DFT results

CsRbLi<sub>2</sub>SiO<sub>4</sub> (P-1, #2) by r2SCAN → formation energy -2.43 eV/atom
ThSi2-type YSi2 (I41/amd) by LDA → formation energy -0.64 eV/atom
C<sub>2</sub>H<sub>8</sub>N<sub>6</sub>NiS<sub>2</sub> (P2<sub>1</sub>/c, #14), 2 GPa by r2SCAN+rVV10 → lattice constant a 9.160 Å, lattice constant b 6.629 Å, lattice constant c 5.683 Å, density 2.322 g/cm³, mean distance to the nearest neighbour 1.205 Å, shortest distance from S to its first shell of neighbours 1.760 Å; vs lab value: C2H8N6NiS2 (P21/c): a = 9.381, c = 6.057 Å (293 K, X-ray diffraction, on the paper's own axes)
Li<sub>2</sub>CrBr<sub>5</sub> (Cm, #8) by PBEsol → formation energy -1.20 eV/atom
C6H8P8S8 (C2/m), at 3 GPa by rVV10 → calculated band gap 0.00 eV
In4PAsSb2 (Ama2) by r2SCAN → energy relative to the I-42m order 0.130 meV/atom
Sr2CaGa2P4 (P1), +0.5% uniaxial strain along [100] by PBEsol → mean electron effective mass 0.39 m_e
Cu<sub>2</sub>InGa<sub>4</sub> (C2/m, #12), constrained to the Ag<sub>2</sub>InGa<sub>4</sub> lattice by optB88-vdW → calculated band gap 0.00 eV
ZrSiC<sub>2</sub> (P6<sub>3</sub>mc, #186) by PBEsol (remark: doubtful) → mean electronic relative permittivity 14.55, long-wavelength refractive index (mean over directions) 3.815
C<sub>14</sub>H<sub>16</sub>Cl<sub>2</sub>N<sub>2</sub>O<sub>6</sub> (P-1, #2), biaxially strained by +1.2% in the (100) plane by r2SCAN+D4 → hole mass (harmonic mean over directions) 4.587 m_e
Ru<sub>5</sub>Mn<sub>3</sub> (I4/mmm, #139) by r2SCAN (remark: not the ground state; doubtful) → volume 13.7 Å³/atom
Fe<sub>10</sub>CoPd (P-1, #2) by r2SCAN → net magnetic moment 2.47 μB/atom
C5N4 (R3c), +3% biaxial strain in the (11-20) plane, other dimensions held by rev-vdW-DF2 (remark: doubtful) → hole mass (harmonic mean over directions) 3.127 m_e
SrCd<sub>2</sub>Au<sub>2</sub>Al<sub>2</sub> (R-3m, #166) by HISS (remark: without LO-TO splitting) → highest zone-center phonon frequency 271 cm-1
YBi<sub>2</sub>Cu<sub>3</sub>O<sub>6</sub> (C2/m, #12) by r2SCAN-L (remark: doubtful: it includes the strain energy of another functional's geometry) → formation energy -1.49 eV/atom
Sr<sub>4</sub>Zr<sub>4</sub>O<sub>11</sub> (Amm2, #38) by WC (remark: doubtful: it includes the strain energy of another functional's geometry) → formation energy -3.33 eV/atom